First-principles data

PW91+SOC run on K2PtC2 (P-3m1, No. 164), under uniaxial strain of +3% in the [11-20] direction (remark: doubtful) finished: reciprocal of the direction-averaged inverse hole effective mass = 0.472 m_0
GGA-PBEsol run on TaNbCN (P3m1, No. 156), biaxial ε∥ = +2.4%, (0001) plane finished: strain perpendicular to the (0001) plane = -1.421 %
MACE-MPA-0 (machine-learned potential) run on zinc metasilicate (ZnSiO3) (C2/m, No. 12), under uniaxial strain of +3% in the [010] direction finished: E_strain = 6.870 meV atom⁻¹, uniaxial stress (tension positive) = 7.128 GPa
GGA-PBE run on ordered Hf0.5Zr0.5GeO4 (I-4, No. 82), biaxial ε∥ = -4.5%, (001) plane finished: V/N = 10.2 Å³/atom
PBEsol+D3(BJ) run on BaBiO2Br (I4mm, No. 107), uniaxial strain ∥ [110]: +2%, transverse dimensions constant finished: E_strain = 3.246 meV atom⁻¹, uniaxial stress (tension positive) = 2.391 GPa
GGA-PBEsol run on antifluorite rubidium sulfide finished: V/N = 37.7 Å³/atom [expt.: volume 37.31 Å³/atom (diffraction)]
r²SCAN run on CaMgHf2P4 (P4/mmm, No. 123), shear strain of +2.25% between the [110] and [001] directions finished: nearest-neighbor distance averaged over all atoms = 2.667 angstrom, shortest Mg–neighbor distance in the first coordination shell = 2.667 angstrom, distance from Mg to its farthest first-shell neighbor = 2.691 angstrom
GGA-PBEsol run on BaFeO3 (P63/mmc) finished: V/N = 13.1 Å³/atom [expt.: BaFeO3 (R3m): volume 13.08 Å³/atom (293 K, diffraction)]
GGA-PBEsol run on defect chalcopyrite CdGa2Se4 (I-4), -3% biaxial strain in the (001) plane finished: electron effective mass = 0.12 m_0 [expt.: unstrained CdGa2Se4 (I-4): electron mass 0.14 m_e (single crystal, 13 K, analysis of measured exciton spectra)]
BLYP run on MgSn5O6 (P3m1, No. 156) finished: reciprocal of the direction-averaged inverse hole effective mass = 2.806 m_0
r²SCAN run on Ba2LaNbO6 (C2/m, No. 12), -2.4% biaxial strain parallel to (010), zero out-of-plane strain (remark: doubtful) finished: reciprocal of the direction-averaged inverse hole effective mass = 1.374 m_0
GGA-PBEsol run on LiCaSb (P4/nmm), +2% biaxial strain in the (001) plane finished: V/N = 24.8 Å³/atom